Rb2Zn3(P2O7)2 (P21): theory against experiment

Volume
- calculated, r2SCAN meta-GGA: 14.99 Å³/atom
- expt.: 14.93 Å³/atom (diffraction)